| Formula | Space group | Case | Theory | Remark | Result | experimental value |
|---|---|---|---|---|---|---|
| MnRuPtGa | R3m | - | GGA-PBEsol | - | energy of formation -0.33 eV per atom | - |
| K2MoBr5I | I4mm | - | PBEsol+DMFT | - | largest lasting moment of a d shell in the paramagnet 1.928 μB; largest instantaneous moment of a d shell 2.370 μB; mass enhancement of the quasiparticles 3.318 | - |
| triclinic C5H4P2O3Se2 | P-1 | pressurized to 2 GPa | r2SCAN+D3(BJ) | - | hole mass (harmonic mean over directions) 1.611 m_e | - |
| YGa2 | P6/mmm | - | HSE06 | - | volume 21.0 Å³ per atom | volume 21.05 Å³/atom (diffraction) |
| orthorhombic niobium boride Nb5B6 | Cmmm | biaxially strained by +1% in the (001) plane, cell otherwise fixed | r²SCAN | - | calculated band gap 0.00 eV | - |
| 3R-CaSi2 | R-3m | - | GGA-PBEsol | - | density of states within about 0.2 eV of the Fermi level 0.286 states/eV per atom; mean Fermi velocity 4.051 10⁵ m/s; shear modulus (Hill average) 48.02 GPa; Young's modulus (Hill average) 115.7 GPa; elastic constant C11 134.2 GPa; elastic constant C12 41.00 GPa | - |
| TiPt2S5Se | P3m1 | +1% biaxial strain in the (0001) plane | HSE06+D3(BJ) | - | calculated band gap 0.66 eV | - |
| triclinic C2H14F4O5SeZr | P-1 | - | HSE06+D3(BJ) | doubtful | mean electron mass 5.05 electron masses | - |
| orthorhombic FeGaIn intermetallic | Pmmm | (001)-layered antiferromagnetic order | r²SCAN | - | calculated band gap 0.00 eV | - |
| Pd5Cu4Ge2Sb | P3m1 | - | PET-OMat-S (machine-learned potential) | - | lowest optical phonon at the zone centre (negative if imaginary) 33.82 cm⁻¹ | - |
| orthorhombic Hf2B3C | Imm2 | - | PET-OMat-S (machine-learned potential) | - | volume 9.6 Å³ per atom | - |
| tetragonal U2NBiSe2 | P-4m2 | - | SOGGA | doubtful: it includes the strain energy of another functional's geometry | energy of formation -0.26 eV per atom | - |
| orthorhombic titanium diselenide | Pnma | - | rev-vdW-DF2 | - | energy of formation -1.09 eV per atom | - |
| TiMnFe2Ir2Al2 | P-4m2 | - | mBEEF | - | net moment 0.89 μB per atom | - |
| tetragonal SrLaO2Br | I4mm | - | SevenNet-l3i5+D3(BJ) (machine-learned potential) | - | volume 22.4 Å³ per atom | - |
| AuAgCl6 | P312 | +0.75% biaxial strain in the (0001) plane | HSE06 | - | calculated band gap 1.24 eV | - |
| Cr3Re4 | I4/mmm | - | r²SCAN | - | lattice constant a 2.962 Å; lattice constant c 21.23 Å; density 16.06 g/cm³; mean distance to the nearest neighbour 2.538 Å; shortest distance from Re to its first shell of neighbours 2.558 Å; longest distance from Re to its first shell of neighbours 3.188 Å | - |
| LaAlCl6 | C2 | on the lattice of YAlCl6 | PBEsol0 | - | calculated smallest direct gap 6.556 eV | - |
| triclinic tetrathiafulvalene (C6H4S4) | - | pressurized to 0.5 GPa | CHGNet 0.3.0+D3(BJ) (machine-learned potential) | - | lowest optical phonon at the zone centre (negative if imaginary) -38.36 cm⁻¹ | - |
| CoNi3 | I4/mmm | - | RPA@PBEsol | doubtful: it includes the strain energy of another functional's geometry | energy of formation -0.01 eV per atom | - |
| rhombohedral chromium zinc oxide CrZnO2 | R-3m | in the MoZnO2 lattice | r²SCAN | - | net moment 0.60 μB per atom | - |
| Sc4AsSb2Bi | P2/m | - | r²SCAN | doubtful: it includes the strain energy of another functional's geometry | energy of formation -1.14 eV per atom | - |
| trigonal WTiCo8Al2 intermetallic | P3m1 | - | PET-OMat-S (machine-learned potential) | - | elastic constant C44 54.50 GPa; Poisson's ratio (Hill average) 0.317; longitudinal speed of sound in a polycrystal 5.612 km/s; transverse speed of sound in a polycrystal 2.903 km/s; elastic Debye temperature 422.3 K | - |
| Sr2LiCuP2 | Pmm2 | - | r²SCAN | doubtful: the gap is so narrow that the bands may be crossed or inverted | calculated smallest direct gap 0.140 eV | - |
| CuScSeTe | R3m | - | PET-OMat-S (machine-learned potential) | - | volume 27.4 Å³ per atom | - |
| L12 Pt3V | - | pressurized to 3 GPa | r²SCAN | doubtful | mean Fermi velocity 2.966 10⁵ m/s | - |
| monoclinic Al2In3PSb4 | C2 | (001) plane strained biaxially by +3% | SCAN | doubtful: the gap is so narrow that the bands may be inverted | hole mass (harmonic mean over directions) 0.054 m_e | - |
| monoclinic Ag2In5 intermetallic | C2/m | in the Cu2In5 lattice | HSE06 | - | calculated band gap 0.00 eV | - |
| tetragonal Zr8C4O | P-4m2 | biaxially strained by +1.5% in the (001) plane, cell otherwise fixed | SevenNet-0 (machine-learned potential) | - | energy relative to the unstrained cell 9.323 meV/atom; mean in-plane stress, positive in tension 6.017 GPa | - |
| tetragonal BiSeO | I4/mmm | - | GGA-PBEsol | - | lowest optical phonon at the zone centre (negative if imaginary) 52.63 cm⁻¹ | - |
| trigonal Hg2Zn2SeTe3 | P3m1 | in the Cd2Hg2SeTe3 lattice | HSE06 | - | calculated smallest direct gap 0.247 eV | - |
| orthorhombic HfRh5 intermetallic | Cmmm | - | HSEsol | - | density of states within about 0.2 eV of the Fermi level 0.723 states/eV per atom | - |